Compound	Symmetry	System	Functional	Remark	Result	observed
Th2Ni2In	P4/mbm	-	r2SCAN	-	net magnetic moment μ 0.00 μB/atom	-
MgPt2Au	P2/m, No. 10	-	r2SCAN	-	cell volume per atom 15.9 Å³ per atom	-
SmLu2Pd2	R-3, No. 148	-	r2SCAN	-	ΔE_f -0.71 eV per atom	-
PtIn2	Fm-3m	-	r2SCAN	-	cell volume per atom 21.9 Å³ per atom	volume = 21.37 Å³/atom (diffraction)
Cu3Te2	P4/nmm	compare: elements	LDA	-	DFT-LDA atomic volume 18.18 Å³ per atom; LDA formation energy 0.000 eV per atom	-
LaNiAl4	Cmcm, No. 63	-	r2SCAN	-	net magnetic moment μ 0.00 μB/atom	-
Cs2PbB6O12	R-3, No. 148	-	r²SCAN+rVV10	-	ΔE_f -2.37 eV per atom	-
ottemannite Sn2S3	Pnma	-	r²SCAN+rVV10	-	net magnetic moment μ 0.00 μB/atom	-
Ta5Ga3	I4/mcm, No. 140	-	r2SCAN	-	net magnetic moment μ 0.00 μB/atom	-
Ni31Ge6Si6	P321, No. 150	pair: Ge Si	PET-OMATPES, in a cluster expansion on structures that the potential relaxed and DFT didn't	not scaled to DFT	proportion of anti-site defects at 1000 K (MLIP-based CE, DFT-scaled) 50 %; chemical ordering energy from a cluster expansion fitted to a machine-learning potential and rescaled to DFT -1 meV atom⁻¹	-
Li2PdH6	Fm-3m	interstitial H	the study of a defect (r²SCAN, against HSE06's band edges)	-	ΔE_f of the defect at midgap under optimal growth conditions for its formation 0.25 eV	-
HgBe2F6	C2/c, No. 15	-	HSE06	-	calculated smallest direct gap 5.53 eV	-
Rb2AgRhCl6	P-3m1	-	r²SCAN+rVV10	-	cell volume per atom 26.6 Å³ per atom	-
CsRhSn4	I4/mcm, No. 140	-	PBE	-	density ρ 5.97 g/cc; cohesive energy 3.50 eV per atom; DOS at E_F 0.23 per eV per atom	-
Al knock-out event in InSb at −2% lattice strain	-	-	PBEsol with the dimer method	-	activation energy E_a for return to the lattice site 0.382 eV	-
ScIrBi	I4mm, No. 107	(001) slab	r²SCAN+rVV10	-	surface energy γ 0.29 J/m^2	-
ZnSnF6 (zinc hexafluorostannate)	Pn-3, No. 201	-	r2SCAN	-	density ρ 4.35 g/cc; energy above the convex hull of competing phases 8 meV atom⁻¹; cohesive energy 3.93 eV per atom	-
YCu2P2	P-3m1, No. 164	-	PBEsol	-	density ρ 5.65 g/cc; DOS at E_F 0.45 per eV per atom	-
CuI (copper iodide)	P4/nmm, No. 129	-	r²SCAN+D4	-	density ρ 5.96 g/cc	CuI (F-43m): density = 5.63 g/cm³ (298 K)
CsHf2TiTe2	P4/mmm, No. 123	-	r²SCAN+rVV10	-	calculated band gap 0.00 eV	-
orthorhombic tantalum(V) nitride	-	-	r2SCAN	-	net magnetic moment μ 0.00 μB/atom	-
Al2As2O7	Cm	no spin	r2SCAN	-	calculated smallest direct gap 3.19 eV	-
MgZr4C2N3	P3m1, No. 156	-	r2SCAN	-	density ρ 5.93 g/cc; energy above the convex hull of competing phases 47 meV atom⁻¹; cohesive energy 6.83 eV per atom; DOS at E_F 0.10 per eV per atom	-
ZrRuSb	F-43m	(100) surface	r²SCAN+rVV10	-	electron work function 3.67 eV	-
Li2SeO4 (lithium selenate)	Fddd, No. 70	-	r²SCAN+D4	-	density ρ 3.38 g/cc; energy above the convex hull of competing phases 48 meV atom⁻¹	-
PbGeS2	P-1	-	r²SCAN+rVV10	-	cell volume per atom 23.8 Å³ per atom	-
KVO3·H2O	Pna21	compare: mixture	PBEsol against the same mixture	-	ΔE vs. competing-phase mixture (PBEsol) 22 meV atom⁻¹	-
Li2AuGa3	P3m1, No. 156	-	r2SCAN	-	cell volume per atom 16.6 Å³ per atom	-
Pr3Pt2	R-3, No. 148	-	r2SCAN	-	ΔE_f -1.01 eV per atom	-
WS2: monolayer WS2 with 3 W removed, structure 7bc212	-	-	r2SCAN	-	E_rel (start = 0) -1.58 eV	-
ordered NbSe1.2S0.8	P-6m2, No. 187	-	PBE	-	net magnetic moment μ 0.04 μB/atom	-
Co2HfGe	Fm-3m, No. 225	compare: mixture	BEEF-vdW	-	E_f (BEEF-vdW) -0.414 eV per atom; BEEF-vdW ensemble spread in E_form 0.082 eV per atom; spread in the energy relative to the mixture of competing phases 52 meV atom⁻¹; fraction of ensemble samples in which its formation from the competing phases is energetically favourable 21 %	-